Calculated properties

Within SevenNet-l3i5+D3(BJ) (machine-learned potential), lutetium oxide bromide (space group P4/nmm) is found to have a volume of 19.5 Å³/atom. Experiment gives it a volume of 19.73 Å³/atom (293 K, diffraction).

Within TM, Ni₅V (space group P4/mmm) is found to have a volume of 10.8 Å³/atom.

Y₁₀PN (space group P2/m) (+1% (001) biaxial strain) was studied in HISS, where its volume equals 30.2 Å³/atom.

Within DFT (r2SCAN), dimanganese boride (space group I4/mcm) (+1% (100) biaxial strain) is found to have a volume of 8.7 Å³/atom. Measurements on unstrained Mn2B (I4/mcm) find a volume of 9.29 Å³/atom (diffraction).